Computed values

* Li2HgSnS2Se2 (space group Fmm2, orthorhombic): GGA-PBEsol (remark: without LO-TO splitting) maximum zone-center phonon frequency (no LO-TO splitting) 395 cm⁻¹
* Y2PbC (space group P63/mmc, hexagonal): HSE06 (remark: without LO-TO splitting) maximum zone-center phonon frequency (no LO-TO splitting) 504 cm⁻¹
* Ga4AlAs5 (space group I-4, tetragonal), (001) in-plane biaxial strain of +1%: GFN1-xTB (tight binding) (remark: without LO-TO splitting) maximum zone-center phonon frequency (no LO-TO splitting) 311 cm⁻¹
* C3H20Cl2N2O5Pt (space group P-1, triclinic), at 2 gigapascals: rVV10 (remark: doubtful: the cell isn't fully relaxed; without LO-TO splitting) maximum zone-center phonon frequency (no LO-TO splitting) 3604 cm⁻¹
* Fe3Pt2Ni3 (space group R3m, rhombohedral): EAM (force field) (remark: without LO-TO splitting) maximum zone-center phonon frequency (no LO-TO splitting) 289 cm⁻¹
* NaAu3TiTe4 (space group P-43m, cubic): SevenNet-0 (machine-learned potential) (remark: without LO-TO splitting) maximum zone-center phonon frequency (no LO-TO splitting) 188 cm⁻¹
* RbSnTe2 (space group I4/mcm, tetragonal): SevenNet-l3i5 (machine-learned potential) (remark: without LO-TO splitting) maximum zone-center phonon frequency (no LO-TO splitting) 118 cm⁻¹
* TiMo2AlC2 (space group P63/mmc, hexagonal): HSE06 (remark: without LO-TO splitting) maximum zone-center phonon frequency (no LO-TO splitting) 759 cm⁻¹ [measured: highest zone-centre phonon = 704.2 cm⁻¹ (powder, Raman)]